{"compound": "3R-silver indium oxide", "method": "r2SCAN", "lattice constant a [Å]": 3.290, "lattice constant c [Å]": 18.96, "density [g/cm³]": 7.137, "mean distance to the nearest neighbour [Å]": 2.108, "mean distance from In to its 6 nearest neighbours [Å]": 2.184, "expt.": "a = 3.277, c = 18.878 Å (diffraction)"}
{"compound": "SO2", "space_group": "Aea2", "method": "r2SCAN+D3(BJ)", "remark": "doubtful", "lattice constant a [Å]": 5.901, "lattice constant b [Å]": 5.831, "lattice constant c [Å]": 6.060, "expt.": "a = 6.07, b = 5.94, c = 6.14 Å (143 K, diffraction, on the paper's own axes)"}
{"compound": "TaNbWC3", "space_group": "Fmm2", "method": "r2SCAN", "lattice constant a [Å]": 4.432, "lattice constant b [Å]": 4.434, "lattice constant c [Å]": 13.32, "density [g/cm³]": 12.53, "mean distance to the nearest neighbour [Å]": 2.195, "mean distance from Ta to its 6 nearest neighbours [Å]": 2.212}
{"compound": "triclinic Ge₃Se₄O₂", "space_group": "P1", "method": "r2SCAN", "lattice constant a [Å]": 5.947, "lattice constant b [Å]": 6.019, "lattice constant c [Å]": 6.756, "density [g/cm³]": 4.488, "mean distance to the nearest neighbour [Å]": 2.040, "shortest distance from Ge to its first shell of neighbours [Å]": 1.770}
{"compound": "monoclinic Ni₅Co", "space_group": "P2/m", "method": "r2SCAN", "lattice constant a [Å]": 3.486, "lattice constant b [Å]": 3.479, "lattice constant c [Å]": 5.507, "density [g/cm³]": 9.238, "mean distance to the nearest neighbour [Å]": 2.451, "mean distance from Co to its 12 nearest neighbours [Å]": 2.457}
{"compound": "tetragonal lithium oxide", "space_group": "P4₂/mnm", "method": "HSE06", "lattice constant a [Å]": 4.271, "lattice constant c [Å]": 3.052, "density [g/cm³]": 1.783, "mean distance to the nearest neighbour [Å]": 1.886, "mean distance from Li to its 3 nearest neighbours [Å]": 1.896, "expt.": "Li2O (cubic, Fm-3m): density 2.02 g/cm³ (298 K)"}
{"compound": "tetragonal Al₂GaScN₄", "space_group": "P-42m", "system": "+0.5% equibiaxial strain in (001)", "method": "r2SCAN", "lattice constant a [Å]": 4.537, "lattice constant c [Å]": 4.544, "density [g/cm³]": 3.988, "mean distance to the nearest neighbour [Å]": 1.940, "shortest distance from Ga to its first shell of neighbours [Å]": 1.981, "longest distance from Ga to its first shell of neighbours [Å]": 1.981}
{"compound": "trigonal ordered CrS₁.₅Se₀.₅", "space_group": "P3m1", "system": "at 2 GPa", "method": "r2SCAN+D3(BJ)", "lattice constant a [Å]": 3.057, "lattice constant c [Å]": 11.98, "density [g/cm³]": 4.778, "mean distance to the nearest neighbour [Å]": 2.292, "shortest distance from Cr to its first shell of neighbours [Å]": 2.266, "longest distance from Cr to its first shell of neighbours [Å]": 2.386}
{"compound": "monoclinic Sn₃ZrSe₈", "space_group": "P2/m", "method": "rVV10", "lattice constant a [Å]": 6.074, "lattice constant b [Å]": 7.830, "lattice constant c [Å]": 6.815, "density [g/cm³]": 5.529, "mean distance to the nearest neighbour [Å]": 2.758, "β of the conventional cell [°]": 90.58}
{"compound": "rhombohedral Zn₂RbBO₃Cl₂", "space_group": "R32", "system": "at 3 GPa", "method": "r2SCAN", "lattice constant a [Å]": 4.958, "lattice constant c [Å]": 24.95, "density [g/cm³]": 3.246, "mean distance to the nearest neighbour [Å]": 1.878, "shortest distance from O to its first shell of neighbours [Å]": 1.369, "longest distance from O to its first shell of neighbours [Å]": 1.369, "expt.": "Zn2RbBO3Cl2 (R32) at ambient pressure: a = 4.961, c = 27.221 Å (single crystal, 293 K, single-crystal X-ray diffraction)"}
{"compound": "tetragonal ScZn₂LiSe₄", "space_group": "I-42m", "system": "at 0.5 GPa", "method": "r2SCAN", "lattice constant a [Å]": 5.729, "lattice constant c [Å]": 11.74, "density [g/cm³]": 4.298, "mean distance to the nearest neighbour [Å]": 2.483, "shortest distance from Li to its first shell of neighbours [Å]": 2.516, "longest distance from Li to its first shell of neighbours [Å]": 2.516}
{"compound": "tetragonal ZnCs₂F₅", "space_group": "P4/mmm", "method": "r2SCAN", "lattice constant a [Å]": 6.427, "lattice constant c [Å]": 4.135, "density [g/cm³]": 4.144, "mean distance to the nearest neighbour [Å]": 2.216, "mean distance from F to its nearest neighbour [Å]": 1.929}
{"compound": "hexagonal lithium iodate", "space_group": "P6₃", "system": "at 5 GPa", "method": "r2SCAN", "lattice constant a [Å]": 5.338, "lattice constant c [Å]": 4.818, "density [g/cm³]": 5.079, "mean distance to the nearest neighbour [Å]": 1.855, "shortest distance from O to its first shell of neighbours [Å]": 1.815, "longest distance from O to its first shell of neighbours [Å]": 2.051, "expt.": "LiIO3 (P63) at ambient pressure: a = 5.481 Å, density 4.49 g/cm³"}
{"compound": "tetragonal ordered AlP₀.₇₅As₀.₂₅", "space_group": "I-42m", "method": "r2SCAN", "lattice constant a [Å]": 5.522, "lattice constant c [Å]": 11.04, "density [g/cm³]": 2.720, "mean distance to the nearest neighbour [Å]": 2.380, "shortest distance from P to its first shell of neighbours [Å]": 2.369, "longest distance from P to its first shell of neighbours [Å]": 2.378}
{"compound": "monoclinic ordered MgTe₀.₇₅S₀.₂₅", "space_group": "Cm", "method": "HSE06", "lattice constant a [Å]": 16.30, "lattice constant b [Å]": 4.440, "lattice constant c [Å]": 7.670, "density [g/cm³]": 3.472, "mean distance to the nearest neighbour [Å]": 2.629, "β of the conventional cell [°]": 118.1}
{"compound": "tetragonal ordered Sn₀.₅Ge₀.₅O", "space_group": "P4mm", "system": "-3% equibiaxial strain in (001)", "method": "rVV10", "lattice constant a [Å]": 3.663, "lattice constant c [Å]": 4.824, "density [g/cm³]": 5.729, "mean distance to the nearest neighbour [Å]": 2.132, "shortest distance from Sn to its first shell of neighbours [Å]": 2.225, "longest distance from Sn to its first shell of neighbours [Å]": 2.225}
{"compound": "tetragonal GaSc₂N₃", "space_group": "I4/mmm", "method": "HSE06", "lattice constant a [Å]": 3.140, "lattice constant c [Å]": 13.16, "density [g/cm³]": 5.162, "mean distance to the nearest neighbour [Å]": 2.142, "shortest distance from N to its first shell of neighbours [Å]": 2.140, "longest distance from N to its first shell of neighbours [Å]": 2.296}
{"compound": "rhombohedral NbMgN₂", "space_group": "R-3m", "method": "r2SCAN", "lattice constant a [Å]": 3.053, "lattice constant c [Å]": 15.50, "density [g/cm³]": 5.781, "mean distance to the nearest neighbour [Å]": 2.177, "mean distance from Nb to its 6 nearest neighbours [Å]": 2.168}
{"compound": "rhombohedral ZrSc₂CaO₆", "space_group": "R3", "system": "at 5 GPa", "method": "r2SCAN", "lattice constant a [Å]": 5.437, "lattice constant c [Å]": 14.23, "density [g/cm³]": 4.339, "mean distance to the nearest neighbour [Å]": 2.066, "shortest distance from O to its first shell of neighbours [Å]": 2.021, "longest distance from O to its first shell of neighbours [Å]": 2.445}
{"compound": "antifluorite lithium telluride", "space_group": "Fm-3m", "method": "PBEsol", "lattice constant a [Å]": 6.446, "density [g/cm³]": 3.508, "mean distance to the nearest neighbour [Å]": 2.791, "mean distance from Li to its 4 nearest neighbours [Å]": 2.791, "expt.": "a = 6.517 Å, density 3.39 g/cm³ (fluorite, X-ray)"}
{"compound": "hexagonal InCu", "space_group": "P6₃/mmc", "system": "+1.5% uniaxial deformation along [1-100]", "method": "r2SCAN", "lattice constant a [Å]": 4.211, "density [g/cm³]": 7.953, "mean distance to the nearest neighbour [Å]": 2.584, "longest distance from Cu to its first shell of neighbours [Å]": 2.711, "mean transverse strain [%]": -0.672}
{"compound": "HgZnSe2", "space_group": "P-4m2", "method": "r2SCAN", "lattice constant a [Å]": 4.159, "lattice constant c [Å]": 6.005, "density [g/cm³]": 6.776, "mean distance to the nearest neighbour [Å]": 2.520, "shortest distance from Se to its first shell of neighbours [Å]": 2.472, "longest distance from Se to its first shell of neighbours [Å]": 2.665}
{"compound": "tetragonal InCuBr₄", "space_group": "I-4", "method": "r2SCAN", "remark": "doubtful: two programs disagree under PBEsol", "lattice constant a [Å]": 5.815}
{"compound": "tetragonal SnAgBaNaS₄", "space_group": "I-4", "system": "at 1 GPa", "method": "r2SCAN", "lattice constant a [Å]": 7.084, "lattice constant c [Å]": 8.040, "density [g/cm³]": 4.240, "mean distance to the nearest neighbour [Å]": 2.572, "shortest distance from Ba to its first shell of neighbours [Å]": 3.312, "longest distance from Ba to its first shell of neighbours [Å]": 3.332}
{"compound": "InGa2AlSb2As2", "space_group": "Cm", "method": "HSE06", "lattice constant a [Å]": 14.04, "lattice constant b [Å]": 4.262, "lattice constant c [Å]": 7.391, "density [g/cm³]": 5.138, "mean distance to the nearest neighbour [Å]": 2.536, "β of the conventional cell [°]": 99.76}
{"compound": "cubic strontium iron niobate", "space_group": "Fm-3m", "method": "HSE06", "remark": "not the ground state; doubtful: two programs disagree under PBEsol", "lattice constant a [Å]": 7.935, "mean distance to the nearest neighbour [Å]": 2.138, "mean distance from Sr to its 12 nearest neighbours [Å]": 2.806}
{"compound": "γ-InSe", "space_group": "R3m", "method": "r2SCAN+D3(BJ)", "lattice constant a [Å]": 4.023, "lattice constant c [Å]": 25.32, "density [g/cm³]": 5.441, "mean distance to the nearest neighbour [Å]": 2.645, "shortest distance from Se to its first shell of neighbours [Å]": 2.644, "longest distance from Se to its first shell of neighbours [Å]": 2.645, "expt.": "a = 4, c = 24.946 Å (γ-3R, single crystal), density 5.59 g/cm³ (rhombohedral)"}
{"compound": "Cd2HgZnSe4", "space_group": "Cm", "system": "+1.6% biaxial strain in the (001) plane", "method": "HSE06", "lattice constant a [Å]": 14.40, "lattice constant b [Å]": 4.332, "lattice constant c [Å]": 7.296, "density [g/cm³]": 6.000, "mean distance to the nearest neighbour [Å]": 2.580, "shortest distance from Hg to its first shell of neighbours [Å]": 2.659}
{"compound": "rhombohedral MoCl₆", "space_group": "R-3", "system": "at 8 GPa", "method": "r2SCAN+rVV10", "lattice constant a [Å]": 5.562, "lattice constant c [Å]": 15.39, "density [g/cm³]": 3.728, "mean distance to the nearest neighbour [Å]": 2.269, "mean distance from the Cl site to its first shell of neighbours [Å]": 2.269}
{"compound": "orthorhombic lanthanum gallate", "space_group": "Pnma", "method": "HSE06", "lattice constant a [Å]": 5.507, "lattice constant b [Å]": 7.781, "lattice constant c [Å]": 5.505, "density [g/cm³]": 7.226, "mean distance to the nearest neighbour [Å]": 2.065, "shortest distance from Ga to its first shell of neighbours [Å]": 1.979, "expt.": "a = 3.875 Å (perovskite, on the paper's own axes), density 7.208 g/cm³ (perovskite, from unit-cell volume)"}
{"compound": "tetragonal Mg₄BaGe₂Si", "space_group": "P4/mmm", "method": "r2SCAN", "lattice constant a [Å]": 4.622, "lattice constant c [Å]": 8.713, "density [g/cm³]": 3.639, "mean distance to the nearest neighbour [Å]": 2.811}
{"compound": "tetragonal MgLiKTe₂", "space_group": "I-4m2", "method": "PBEsol", "lattice constant a [Å]": 4.499, "lattice constant c [Å]": 14.85, "density [g/cm³]": 3.596, "mean distance to the nearest neighbour [Å]": 2.995}